Simulation summary

MACE-MPA-0 (machine-learned potential) gives intermetallic CoAuIn₃ (space group P3m1, trigonal) (remark: without LO-TO splitting) a highest phonon wavenumber at q = 0 (without LO–TO splitting) of 181 1/cm.
rigid-ion Morse (force field) predicts that SnTiSrBaO₆ (space group Pmmm, orthorhombic) (at 5 GPa) (remark: without LO-TO splitting) has a highest phonon wavenumber at q = 0 (without LO–TO splitting) of 790 1/cm.
LDA gives ordered In₀.₅Ga₀.₅Sb (space group P3m1, trigonal) (remark: without LO-TO splitting) a highest phonon wavenumber at q = 0 (without LO–TO splitting) of 211 1/cm.
PET-OMat-S (machine-learned potential) gives Ir11Ni (space group P-6m2) (remark: without LO-TO splitting) a highest phonon wavenumber at q = 0 (without LO–TO splitting) of 244 1/cm.
r2SCAN predicts that marcasite RuP₂ (+2% uniaxial strain along [100]) (remark: without LO-TO splitting) has a highest phonon wavenumber at q = 0 (without LO–TO splitting) of 499 1/cm.
optB88-vdW predicts that ReSeTe (space group P6̄m2, hexagonal) (remark: without LO-TO splitting) has a highest phonon wavenumber at q = 0 (without LO–TO splitting) of 241 1/cm.
PBEsol gives scandium indium nitride (Sc₅InN₆) (space group P2/m, monoclinic) (remark: without LO-TO splitting) a highest phonon wavenumber at q = 0 (without LO–TO splitting) of 636 1/cm.
PET-OMat-S (machine-learned potential) predicts that hafnium niobium nitride (Hf₄NbN₅) (space group I4/mmm, tetragonal) (remark: without LO-TO splitting) has a highest phonon wavenumber at q = 0 (without LO–TO splitting) of 564 1/cm.
Experiment gives CrSi2 (P6222) a highest zone-centre phonon of 456 cm⁻¹ (the highest Raman-active mode, at 295 K, by Raman spectroscopy, on a single crystal). PET-OMat-S+D3(BJ) (machine-learned potential) gives hexagonal CrSi₂ (+1.2% uniaxial strain along [0001]) (remark: without LO-TO splitting) a highest phonon wavenumber at q = 0 (without LO–TO splitting) of 480 1/cm.
Experimentally, HfO2 (P21/c) has a highest zone-centre phonon of 773 cm⁻¹ (Raman scattering). PBEsol gives cubic HfO₂ (remark: without LO-TO splitting) a highest phonon wavenumber at q = 0 (without LO–TO splitting) of 586 1/cm.
PET-OMat-S (machine-learned potential) predicts that zirconium tungsten nitride (ZrWN₂) (space group Pmm2, orthorhombic) (remark: without LO-TO splitting) has a highest phonon wavenumber at q = 0 (without LO–TO splitting) of 563 1/cm.
SevenNet-l3i5 (machine-learned potential) gives ordered RuGe₀.₂₅Si₀.₇₅ (space group P2₁, monoclinic) (remark: without LO-TO splitting) a highest phonon wavenumber at q = 0 (without LO–TO splitting) of 436 1/cm.
MACE-MPA-0 (machine-learned potential) gives intermetallic SrTl (space group Pm3̄m, cubic) (+2.4% biaxial strain in the (001) plane, other dimensions held) (remark: without LO-TO splitting) a highest phonon wavenumber at q = 0 (without LO–TO splitting) of 75 1/cm.
r2SCAN gives Co₂OS (space group P6̄m2, hexagonal) (at 10 GPa) (remark: without LO-TO splitting) a highest phonon wavenumber at q = 0 (without LO–TO splitting) of 446 1/cm.
MACE-MPA-0 (machine-learned potential) predicts that ZnCdSeTe (space group R3m, rhombohedral) (+2.4% biaxial strain in the (10-10) plane) (remark: without LO-TO splitting) has a highest phonon wavenumber at q = 0 (without LO–TO splitting) of 152 1/cm.
In the lab, GaAs (P63mc) shows a highest zone-centre phonon of 267 cm⁻¹ (nanostructure, Raman scattering at room temperature). revPBE predicts that wurtzite GaAs (-2.25% uniaxial strain along [11-20]) (remark: without LO-TO splitting) has a highest phonon wavenumber at q = 0 (without LO–TO splitting) of 255 1/cm.
PBEsol gives CaHfS3 (space group P3m1) (on the lattice of SrHfS3) (remark: without LO-TO splitting) a highest phonon wavenumber at q = 0 (without LO–TO splitting) of 346 1/cm.
PBE+D3(BJ) gives HgI2-type ZnCl₂ (remark: without LO-TO splitting) a highest phonon wavenumber at q = 0 (without LO–TO splitting) of 309 1/cm.
SevenNet-0 (machine-learned potential) predicts that intermetallic AlRu (space group Pm3̄m, cubic) (on the lattice of ZrRu) (remark: without LO-TO splitting) has a highest phonon wavenumber at q = 0 (without LO–TO splitting) of 85 1/cm.
Experimentally, YTiO3 (Pnma) has a highest zone-centre phonon of 650 cm⁻¹ (single crystal, 80 K, polarized Raman scattering). SevenNet-l3i5 (machine-learned potential) predicts that YTiO3 (space group R3c) (remark: without LO-TO splitting) has a highest phonon wavenumber at q = 0 (without LO–TO splitting) of 486 1/cm.
PBEsol gives ordered Na₂S₀.₅Se₀.₅ (space group P4/mmm, tetragonal) (-2% biaxial strain in the (001) plane) (remark: without LO-TO splitting) a highest phonon wavenumber at q = 0 (without LO–TO splitting) of 243 1/cm.
As measured, unstrained ZrO2 (monoclinic, P21/c) has a highest zone-centre phonon of 753 cm⁻¹ (powder, Raman spectroscopy). PBEsol gives rutile-type ZrO₂ (+1.2% biaxial strain in the (001) plane) (remark: without LO-TO splitting) a highest phonon wavenumber at q = 0 (without LO–TO splitting) of 748 1/cm.
r2SCAN gives A15 PbV₃ (remark: without LO-TO splitting) a highest phonon wavenumber at q = 0 (without LO–TO splitting) of 238 1/cm.
SevenNet-l3i5 (machine-learned potential) gives indium gallium aluminum nitride (InGaAl₄N₆) (space group Cm, monoclinic) (remark: without LO-TO splitting) a highest phonon wavenumber at q = 0 (without LO–TO splitting) of 750 1/cm.